r2SCAN gives LiCaSb (P4/nmm, No. 129) (+3% biaxial strain in the (001) plane) an average volume per atom of 25.8 Å^3/atom.
PET-OMAD-S (machine-learned potential) predicts that In5AlN6 (P-4m2) (+1.5% biaxial strain in the (001) plane) has an average volume per atom of 14.7 Å^3/atom.
optB88-vdW predicts that Ge3Br2I4 (P-3m1, No. 164) has an average volume per atom of 35.2 Å^3/atom.
PBE gives γ-vanadium dihydride an average volume per atom of 6.2 Å^3/atom. Measurements on VH2 (Fm-3m) find a volume of 6.49 Å³/atom (diffraction).
PET-OMat-S (machine-learned potential) gives RuCoIrPtSi8 (Pmm2, No. 25) an average volume per atom of 15.0 Å^3/atom.
PET-OMat-S (machine-learned potential) gives SrBeTiPb2 (P4/nmm) an average volume per atom of 24.9 Å^3/atom.
r2SCAN predicts that BaCuBi (P63/mmc) (at 1 GPa) has an average volume per atom of 30.2 Å^3/atom. Measurements on BaCuBi (P63/mmc) at ambient pressure find a volume of 30.43 Å³/atom (diffraction).
PET-OMat-S (machine-learned potential) gives WFeCu2Sb2 (P4mm, No. 99) (+3% uniaxial strain along [110]) an average volume per atom of 16.8 Å^3/atom.
revPBE predicts that TaNiSi (F-43m, No. 216) has an average volume per atom of 15.4 Å^3/atom.
PET-MAD-S 1.6+D3(BJ) (machine-learned potential) gives tin(IV) oxide (I-42d, No. 122) an average volume per atom of 20.9 Å^3/atom. In the lab, SnO2 (P42/mnm) shows a volume of 11.92 Å³/atom (diffraction).
r2SCAN gives Si5GeN8 (Pm) (+1.5% biaxial strain in the (001) plane) an average volume per atom of 10.9 Å^3/atom.
PBEsol predicts that SnSiO4 (P2) (+1% biaxial strain in the (001) plane) has an average volume per atom of 15.1 Å^3/atom.
PBE+D3(BJ) predicts that MoReS2Te2 (Pm, No. 6) (at 8 GPa) has an average volume per atom of 18.6 Å^3/atom.
PBEsol predicts that Ti3Ir3GeSi2 (P-6, No. 174) (+2% biaxial strain in the (0001) plane) has an average volume per atom of 14.8 Å^3/atom.
r2SCAN predicts that Na3As-type trirubidium arsenide (P63/mmc, No. 194) (+2% biaxial strain in the (0001) plane) has an average volume per atom of 44.5 Å^3/atom.
PBEsol predicts that ordered Cd0.5Zn0.5Se (P3m1, No. 156) (at 6 GPa) has an average volume per atom of 23.0 Å^3/atom.
PBE gives Sn3Ge2SiN8 (Pm) an average volume per atom of 14.2 Å^3/atom.
PBEsol gives Ru2CoNiSi8 (Cm, No. 8) (-1% uniaxial strain along [001]) an average volume per atom of 13.5 Å^3/atom.
MEAM (force field) predicts that iridium (P63/mmc, No. 194) has an average volume per atom of 14.2 Å^3/atom. In the lab, Ir (Fm-3m) shows a volume of 14.15 Å³/atom (diffraction).
r2SCAN predicts that cubic perovskite yttrium monoaluminate (at 2.5 GPa) has an average volume per atom of 9.9 Å^3/atom. Experimentally, YAlO3 (P63/mmc) at ambient pressure has a volume of 12.34 Å³/atom (diffraction).
rigid-ion Morse (force field) predicts that strontium titanium trioxide (P4/mbm, No. 127) (-0.8% biaxial strain in the (110) plane) has an average volume per atom of 12.0 Å^3/atom. Experimentally, unstrained SrTiO3 (Pm-3m) has a volume of 11.91 Å³/atom (diffraction).
GFN1-xTB (tight binding) predicts that Al4PAs3 (Pmm2) has an average volume per atom of 21.6 Å^3/atom.
PBE gives Be5Hf (P6/mmm, No. 191) an average volume per atom of 10.2 Å^3/atom.
PBEsol predicts that Ag5In4Sn (Cm, No. 8) (+2% biaxial strain in the (010) plane) has an average volume per atom of 21.2 Å^3/atom.